Simulation summary

monoclinic BLiO2 (C2/c) was studied in rVV10, where its lowest optical phonon at the zone centre (negative if imaginary) equals 143.6 cm⁻¹.
Within hybrid DFT (HSE06), orthorhombic O2SrZn (Cmcm) (in the BaZnO2 lattice) is found to have a theoretical smallest direct gap of 3.132 eV. In the lab, O2SrZn (Pnma) shows a band gap of 3.95 eV (nanostructure, optical absorption edge).
Hg2SSe (I-42d) was studied in PET-OMAD-S (machine-learned potential), where its shear modulus (Hill average) equals 14.05 GPa, its Young's modulus (Hill average) equals 38.77 GPa, its elastic constant C11 equals 63.21 GPa, its elastic constant C12 equals 48.93 GPa, its elastic constant C13 equals 49.07 GPa and its elastic constant C33 equals 63.49 GPa.
Within r²SCAN+D3(BJ)-ATM, tetragonal AsBe4Na4P3 (I4mm) is found to have a mean electronic relative permittivity of 6.812 and a long-wavelength refractive index (mean over directions) of 2.610.
hexagonal AsBeNa (P-6m2) was studied in MACE-MPA-0 (machine-learned potential) (remark: without LO-TO splitting), where its top optical phonon equals 515 cm-1.
A15 AuV3 (Pm-3n) (in the V3Ga lattice) was studied in MACE-MPA-0 (machine-learned potential), where its lowest optical phonon at the zone centre (negative if imaginary) equals 85.96 cm⁻¹.
rhombohedral BaF6Ir (R-3m) was studied in DFT (LDA) (remark: without LO-TO splitting), where its top optical phonon equals 652 cm-1.
tetragonal Al2As6GaIn3 (P-4m2) was studied in hybrid DFT (HSE06), where its theoretical smallest direct gap equals 1.195 eV.
cubic AlAsCa2O6 (Fm-3m) was studied in M11-L, where its theoretical smallest direct gap equals 2.558 eV.
Within DFT-PBEsol, hexagonal CMo2Zn2 (P63/mmc) is found to have a density of states within about 0.2 eV of the Fermi level of 0.782 states/eV per atom.
Within DFT (r2SCAN), tetragonal Ga2TaTi4V (I4/mmm) (-2% biaxial strain parallel to (001)) is found to have a lowest optical phonon at the zone centre (negative if imaginary) of 90.75 cm⁻¹.
Within DFT (r2SCAN), tetragonal Si2VZr2 (P4/mbm) (in the Nb2VSi2 lattice) is found to have a mean distance to the nearest neighbour of 2.459 Å and a mean distance from the Zr site to its 6 nearest neighbours of 2.622 Å.